{"formula": "In₄AlAsP₄", "sg": "R3m", "xc": "r²SCANh+SOC", "computed smallest direct gap [eV]": 1.325}
{"formula": "PdCu₂", "sg": "C2/m", "case": "external pressure of 2 GPa", "xc": "DFT-PBEsol", "lowest optical phonon at the zone centre (negative if imaginary) [cm⁻¹]": 113.0}
{"formula": "Li₂AuBr", "sg": "Fm-3m", "xc": "vdW-DF-cx", "volume [Å³ per atom]": 19}
{"formula": "TaCu", "sg": "Pmmn", "xc": "DFT-PBEsol", "remark": "without LO-TO splitting", "top optical phonon [cm⁻¹]": 208}
{"formula": "In₂GaAs₂Sb", "sg": "P-3m1", "xc": "PET-MAD-S 1.6 (machine-learned potential)", "shear modulus (Hill average) [GPa]": 19.54, "Young's modulus (Hill average) [GPa]": 53.04, "elastic constant C11 [GPa]": 83.59, "elastic constant C12 [GPa]": 54.84, "elastic constant C13 [GPa]": 47.40, "elastic constant C33 [GPa]": 90.89}
{"formula": "Y2HfIn3", "sg": "P4/mmm", "case": "on the lattice of Sc2HfIn3", "xc": "hybrid DFT (HSE06)", "computed band gap [eV]": 0.0}
{"formula": "AuCoP", "sg": "F-43m", "xc": "MACE-MPA-0 (machine-learned potential)", "energy of formation [eV per atom]": 0.1}
{"formula": "TiTaGe2", "sg": "Pmmm", "xc": "PBEsol+SOC", "density of states within about 0.2 eV of the Fermi level [states/eV per atom]": 0.557, "mean Fermi velocity [10⁵ m/s]": 4.939}
{"formula": "Hf₄S₅Te₃", "sg": "Pm", "case": "[100] axis strained uniaxially by +1.6%", "xc": "HSE06+D3(BJ)", "volume [Å³ per atom]": 25}
{"formula": "B2AsSb", "sg": "P-4m2", "xc": "DFT (r2SCAN)", "elastic constant C33 [GPa]": 240.0, "elastic constant C44 [GPa]": 125.5, "Poisson's ratio (Hill average)": 0.152, "Vickers hardness (empirical estimate) [GPa]": 16.35, "longitudinal speed of sound in a polycrystal [km/s]": 6.800, "transverse speed of sound in a polycrystal [km/s]": 4.356}
{"formula": "Na3AuO", "sg": "Pm-3m", "case": "+3% biaxial strain in the (001) plane", "xc": "hybrid DFT (HSE06)", "computed smallest direct gap [eV]": 1.753}
{"formula": "Ti3NbZn2", "sg": "P4/mmm", "xc": "PBEsol+SOC", "density of states within about 0.2 eV of the Fermi level [states/eV per atom]": 1.040}
{"formula": "α-tungsten hexachloride", "case": "external pressure of 2 GPa", "xc": "rVV10", "volume [Å³ per atom]": 23, "observed": "WCl6 (R-3) at ambient pressure: volume = 25.50 Å³/atom (diffraction)"}
{"formula": "ZrTi5Te4", "sg": "Cmmm", "xc": "rVV10", "volume [Å³ per atom]": 23}
{"formula": "Tl₃ClBr₂", "sg": "Immm", "xc": "DD-RSH-CAM", "computed band gap [eV]": 3.6}
{"formula": "CrB-type ZrAl", "sg": "Cmcm", "xc": "PET-OMat-S (machine-learned potential)", "remark": "without LO-TO splitting", "top optical phonon [cm⁻¹]": 374}